compound	symmetry	system	functional	remark	result	experimental value
ZrSi2O6	C2/c	(011) surface	r²SCAN	-	surface energy γ 1.42 J/m²	-
Li8TaNb7O24	R3	V on Nb's site	r²SCAN, against HSE06's band edges	-	donor ionization energy 3.81 eV; EA − EV 3.48 eV; deepest defect energy level (above the VBM or below the CBM, whichever is closer) 1.56 eV; defect-related photoluminescence (PL) peak energy 2.37 eV; classical carrier capture barrier ΔEb 1.28 eV	-
tetragonal Al3CuP2Se2	P-4m2	-	an optimally tuned hybrid with spin-orbit coupling	-	calculated E_gap 2.19 eV	-
orthorhombic Zn3NiLa3	Imm2	-	r²SCAN	-	net magnetization 0.00 Bohr magnetons per atom	-
rhombohedral TaSe	R-3m	-	r²SCAN+rVV10	-	net magnetization 0.00 Bohr magnetons per atom	-
triclinic AlGa7Cu8O16(011)	P1	-	r²SCAN	-	surface energy γ 1.30 J/m²	-
C49 titanium disilicide	Cmcm	-	r²SCAN	-	formation energy -0.55 eV/atom	TiSi2 (Fddd): formation enthalpy = -42.9 kcal/mol (298 K)
tetragonal Ti2ZrTe	I-4	-	r²SCAN	-	K0 112 GPa	-
rhombohedral ZnMg4Se5	R3m	-	r²SCAN+rVV10	-	flatness of the equilibrium crystal shape 1	-
tetragonal Cu6ZrSi2	P4/mmm	-	r²SCAN	-	calculated E_gap 0.00 eV	-
orthorhombic CoTe2O5	Pnma	-	r²SCAN+U	-	cell volume per atom 14.7 Å^3/atom	-
tetragonal AgLiO	I4/mmm	-	the study of doping limits (r²SCAN, against HSE06's band edges)	-	n-type doping limit below the conduction band minimum 0.49 eV; VBM-referenced Fermi energy at the hole-doping limit 0.53 eV	-
rhombohedral Al3FeLu2	R-3m	-	r²SCAN	-	max. atomic moment 2.72 μ_B; Js 0.27 T; absolute spin polarisation at the Fermi level 18 %; energy of the lowest non-ferromagnetic order relative to the ferromagnetic state 7 meV per magnetic atom	-
orthorhombic WTaKO6	Ima2	point defect V_W^0, W-rich regime	r²SCAN+rVV10	-	E_f 13.94 eV	-
tetragonal gadolinium molybdate (Gd2Mo3O12)	P-42_1m	point defect V_O^0	r²SCAN	-	vacancy-induced change in total magnetic moment 0.00 μ_B	-
orthorhombic Nb3SiC	Cmcm	point defect Si_i	r²SCAN	with one C atom pushed out of its site	Si binding energy (one added atom) -4.53 eV; ΔV_rel(Si_i) 20.7 Å³	-
ScZr4Se8	R-3m	-	r²SCAN	-	cell volume per atom 24.2 Å^3/atom	-
trigonal Ta2Sr4O9	P-3c1	compare: structure	RPBE	-	RPBE band gap 4.23 eV	Ta2Sr4O9 (cubic): band gap = 4.81 eV (powder)
wurtzite cadmium(II) telluride	-	-	r²SCAN+rVV10	-	net magnetization 0.00 Bohr magnetons per atom	-
hexagonal InLa2N	P6_3/mmc	-	r²SCAN	-	formation energy -0.95 eV/atom	-
orthorhombic NiMoB2(001)	Pnma	nonmagnetic calculation	r²SCAN	-	WF 4.54 eV	-
GaAl3O6	P-1	-	HSE	-	calculated minimum direct energy gap 5.94 eV	GaAl3O6 (alloy, R-3c): band gap = 7.88 eV (film, XPS energy-loss onset)
hexagonal InScS2	P6_3/mmc	-	a search for surface states (r²SCAN)	-	calculated extent of unoccupied surface states into the band gap 0.00 eV; calculated extension of filled surface states into the gap from the valence band edge 0.00 eV; calculated part of the energy gap Eg taken up by surface states 0.00 eV	-
YVO3	Pnma	-	r²SCAN	-	degree of elongation of the equilibrium particle shape 1.04; flatness of the equilibrium crystal shape 1.058; mean surface energy of the equilibrium morphology 1.52 J/m²; formation energy ΔEf for a 5 nm crystallite -3.165 eV/atom; equilibrium morphology sphericity 0.93	-